First-principles data

| Compound | Space group | Case | experiment | Method | Remark | Result |
|---|---|---|---|---|---|---|
| Zn2SeTe | R-3m | on the lattice of Sn2SeTe | - | HSE06 | - | average DOS within approximately ±0.2 eV of the Fermi level 0.799 states/eV per atom |
| La2Rh3Zn | R-3m | - | - | HSE06 | - | average DOS within approximately ±0.2 eV of the Fermi level 0.368 states/eV per atom |
| InAl₂P₃ | Cc | - | - | PBEsol | - | static relative permittivity 12 |
| ordered Ba₀.₅Sr₀.₅YSe₃ | Cm | - | - | PBEsol | doubtful | electron band mass 0.77 m_e |
| V₄CrW | P2/m | - | - | HSE06 | - | calculated energy band gap 0.0 eV |
| thortveitite-type cadmium pyrovanadate | - | - | Cd2V2O7 (P-1): volume 12.79 Å³/atom (296 K, diffraction) | PBEsol | - | cell volume per atom 14 Å^3/atom |
| LaCoNiAs₂ | I4̄m2 | under uniaxial strain of -2% in the [001] direction | - | PBEsol | without LO-TO splitting | highest optical phonon frequency at Γ 254 cm^-1 |
| C15 TiCr₂ | - | under uniaxial strain of +1% in the [111] direction | - | HSE06 | - | frequency of the lowest Γ-point optical mode (negative values denote imaginary frequencies) 240.3 cm^-1 |
| rocksalt tin arsenide | Fm3̄m | under 1 GPa | - | PBEsol+SOC | - | average DOS within approximately ±0.2 eV of the Fermi level 0.312 states/eV per atom; average electron speed at the Fermi level 15.07 10⁵ m/s |
| Ge₂As₂S₅ | P3̄m1 | - | - | LDA | doubtful | hole conductivity effective mass (directional harmonic mean) 0.193 m_e |
| Mg7S3Te4 | Imm2 | - | - | r2SCAN | - | frequency of the lowest Γ-point optical mode (negative values denote imaginary frequencies) 34.43 cm^-1 |
| ScTaAl₄ | F4̄3m | - | - | PET-OMat-S (machine-learned potential) | without LO-TO splitting | highest optical phonon frequency at Γ 518 cm^-1 |
| Te₂Se | R3m | under 1.5 GPa | - | r2SCAN+D3(BJ) | - | frequency of the lowest Γ-point optical mode (negative values denote imaginary frequencies) 85.43 cm^-1 |
| ordered Sn₀.₂₅Ge₀.₃₇₅Si₀.₃₇₅ | Cm | - | - | HSE06 | - | cell volume per atom 24 Å^3/atom |
| A15 Ti₃Au | - | - | - | EAM (force field) | without LO-TO splitting | highest optical phonon frequency at Γ 371 cm^-1 |
| CuAl5 | P-62m | - | - | HSE06 | - | formation enthalpy 0.0 eV atom⁻¹ |